PBE predicts that CHfN2TiZr in Amm2 has a mean atomic volume of 11.5 Å3/atom.

SevenNet-l3i5 (machine-learned potential) gives C16Hf9P2Si9 in Cm (dopant pair: middle) a pair interaction energy (negative = attractive) of 2.509 eV.

PBE+D3(BJ) gives PdS3Se3Ta2 in Cm an E_form of -0.82 eV atom⁻¹.

PBE gives the (110) surface of VAu4 in I4/m (9.2 Å film) a mean nearest-neighbour distance of 2.792 Å, a separation of the film's two opposite outermost atomic planes of 8.107 Å and a shortest nearest-neighbor distance of 2.747 Å.

r²SCAN+D3(BJ) predicts that the (100) facet of lithium beryllium arsenide LiBeAs in P4/nmm (9.4 Å slab) has an ionisation energy of 4.41 eV.

HSE06@PBE gives a 2D form of ordered In0.5Ga0.5S in P63mc (2 monolayers) (remark: doubtful) an ionisation energy of 6.81 eV.

r2SCAN gives a Zn substitutional on Al (site 3 of 6) in ordered AlP0.5As0.5 in P3m1 (substituted fraction x = 1/24) (remark: doubtful: the moment doesn't fit the electron count, so bands are partly filled on this k-mesh) a total spin magnetic moment of the cell of 0.556 Bohr magnetons and a maximum local spin moment of 0.065 Bohr magnetons.

PBE gives a Re substitutional on Mo in a sheet of molybdenum disulfide (MoS2) (25% Re doping) a calculated max. energy gap near E_F of 1.731 eV and a calculated E_LUMO − E_HOMO of 0.000 eV.

vdW-DF-cx gives the (110) surface of Co3Ni in P4/mmm (6.9 Å film) a WF of 4.41 eV.

LDA gives a neutral Cu vacancy in NaCu2 in Fd-3m (48-atom cell) a density of states within about 0.4 eV of the Fermi energy of 0.263 states/eV per atom.

rev-vdW-DF2 gives a sheet of W2MoS6 in Cm (2 layers) (remark: doubtful) an electron affinity (EA) of 4.10 eV.

r2SCAN predicts that the (010) surface of Nb2As3P in Cm (10.0 Å film) has a mean nearest-neighbour distance of 2.536 Å, a separation of the film's two opposite outermost atomic planes of 8.670 Å and a shortest nearest-neighbor distance of 2.423 Å.

PBE predicts that ordered Hf0.5Zr0.5N in P4/mmm has an E_form of -1.75 eV atom⁻¹.

MACE-MPA-0 (machine-learned potential) predicts that orthorhombic platinum monogermanide has a mean atomic volume of 16.8 Å3/atom. When PtGe (Pnma) is measured, the volume is 16.14 Å³/atom (diffraction).

PBE gives the (10-10) facet of titanium indium nitride Ti2InN3 in P-3m1 (8.0 Å slab) a density of states within about 0.2 eV of the Fermi energy of 0.291 states/eV per atom.

optB88-vdW gives a neutral lattice vacancy (site 2 of 2) in R8 silicon in R-3 (-1% biaxial (0001) strain, 32-atom supercell, elemental reference states) (remark: doubtful: it includes the strain energy of another functional's geometry) a defect formation energy of 1.97 eV.

LAK gives a Pd substitutional on Pt (site 1 of 3) in intermetallic Pt3Al in P4/mbm (substituted fraction x = 1/24) a density of states within about 0.4 eV of the Fermi energy of 0.500 states/eV per atom.

PBEsol gives a (001) surface slab of barium chloride (BaCl2) (approx. thickness 9 Å, F instead of the outermost Cl) an ionisation energy of 6.14 eV.

PBE gives a 2D form of Al3GaS2Se2 a mean nearest-neighbour distance of 2.396 Å, a distance between the outermost atomic planes of 4.821 Å, a length of lattice vector a of 3.694 Å, a b of 6.399 Å, a mean separation ⟨d⟩ between aluminum and its 4 closest neighbors of 2.453 Å and a mean separation ⟨d⟩ between gallium and its 4 closest neighbors of 2.442 Å.

PBEsol predicts that neutral F at an interstitial site in hafnium zinc oxide HfZnO3 in R32 (40-site supercell) (remark: doubtful: the moment doesn't fit the electron count, so bands are partly filled on this k-mesh) has a total spin magnetic moment of the cell of 0.832 Bohr magnetons and a maximum local spin moment of 0.123 Bohr magnetons.

PET-OMat-S (machine-learned potential) gives GeSSeSn in R3m a mean atomic volume of 24.7 Å3/atom.

HSEsol predicts that Al2CTe(11-20) surface in R3m (12.7 Å slab) has a calculated direct gap E_g,dir of 1.151 eV.

PBEsol gives a neutral Si interstitial in orthorhombic PtSi in Pnma (32-atom cell, Pt-rich) a defect formation energy of 6.23 eV.

LAK gives the (100) surface of ZrO2 in P42/nmc (9.1 Å film) an ionisation energy of 5.39 eV.

PBE gives fluorite-type cobalt disilicide(111) surface (9.2 Å slab) a density of states within about 0.2 eV of the Fermi energy of 0.695 states/eV per atom.

PBE gives the (110) facet of tin platinum selenide SnPtSe4 in Imma (10.9 Å slab) an electron affinity (EA) of 5.12 eV.

PBEsol predicts that the nickel thallium sulfide Ni2TlS2 in I4/mmm has a length of lattice vector a of 3.714 Å and a unit-cell parameter c of 12.56 Å. As measured, Ni2TlS2 (I4/mmm) has a = 3.792, c = 12.77 Å (diffraction).

PBEsol gives the (100) surface of Mn2NiSi in I-4m2 (3.6 Å film) a magnetization M of 1.97 μB per atom.

revPBE gives the (100) facet of niobium diarsenide (NbAs2) in C2/m (16.3 Å slab) a WF of 4.40 eV.

PBEsol predicts that the (010) surface of TiSnO4 in Cmmm (13.3 Å film) has a calculated direct gap E_g,dir of 1.837 eV.

r2SCAN predicts that CPbSiSn in Cm (remark: doubtful) has a density of states within about 0.4 eV of the Fermi energy of 0.279 states/eV per atom.

r²SCAN+SOC predicts that a 2D form of molybdenum rhenium sulfide MoReS4 in Pm (1 monolayer) has a WF of 4.67 eV.